First-principles data

- YAl₃N₄ (Cm), C-on-N substitution (site 3 of 8), 6.25% C: HSE06@PBE (remark: doubtful) theoretical width of the largest electronic gap close to EF 1.612 eV
- cobalt(II) carbonate (R-3c), neutral interstitial C, 40-atom cell: GGA-PBE theoretical width of the largest electronic gap close to EF 0.636 eV
- argutite (germanium oxide), neutral O vacancy, 24-atom cell: HSE06@PBE theoretical width of the largest electronic gap close to EF 1.885 eV, theoretical HOMO-LUMO energy gap ΔEHL 1.885 eV [lab value: undoped GeO2 (rutile, P42/mnm): band gap 4.68 eV]
- ZnFe₂HfO₆ (R3), N-on-O substitution (site 2 of 2), 1 in 24: PBE0 theoretical width of the largest electronic gap close to EF 2.573 eV, theoretical HOMO-LUMO energy gap ΔEHL 2.573 eV, total spin magnetic moment of the cell 1 μ_B, largest local magnetic moment (spin contribution) 3.966 μ_B
- Mo₂Se₃Te (P3m1): DFT-LDA theoretical width of the largest electronic gap close to EF 0.515 eV, theoretical HOMO-LUMO energy gap ΔEHL 0.515 eV [lab value: Mo2Se3Te (alloy, P63/mmc): optical gap 1.42 eV (1 layer, photoluminescence peak)]
- m-zirconium oxide, S-on-O substitution (4-fold site), 1 in 16: HSE06@PBE theoretical width of the largest electronic gap close to EF 4.752 eV, theoretical HOMO-LUMO energy gap ΔEHL 4.752 eV [lab value: undoped ZrO2 (P21/c): band gap 5.5 eV]
- NaZnAs (P4/nmm), under +2.25% of biaxial strain in the (001) plane: PBE0 theoretical width of the largest electronic gap close to EF 1.883 eV, theoretical HOMO-LUMO energy gap ΔEHL 1.883 eV
- Mo₂SSe₃ (P3m1), vanadium-on-Mo substitution (next to 6 Se), 1 in 8: GGA-PBE (remark: doubtful: the moment doesn't fit the electron count, so bands are partly filled on this k-mesh) theoretical width of the largest electronic gap close to EF 0.481 eV, theoretical HOMO-LUMO energy gap ΔEHL 0.000 eV
- In₂GaAs₃ (Cm): HSE theoretical width of the largest electronic gap close to EF 0.688 eV, theoretical HOMO-LUMO energy gap ΔEHL 0.688 eV
- FeSi-type RuSi (P213): PBE0 theoretical width of the largest electronic gap close to EF 1.705 eV, theoretical HOMO-LUMO energy gap ΔEHL 1.705 eV [lab value: band gap 0.31 eV (activated resistivity)]
- WSSe, P-on-S substitution in a sheet, 1 in 12: GGA-PBEsol theoretical width of the largest electronic gap close to EF 1.539 eV, theoretical HOMO-LUMO energy gap ΔEHL 0.100 eV
- 6H-carborundum: DFT-LDA theoretical width of the largest electronic gap close to EF 1.970 eV, theoretical HOMO-LUMO energy gap ΔEHL 1.970 eV [lab value: band gap 3.0 eV (6H, 298 K)]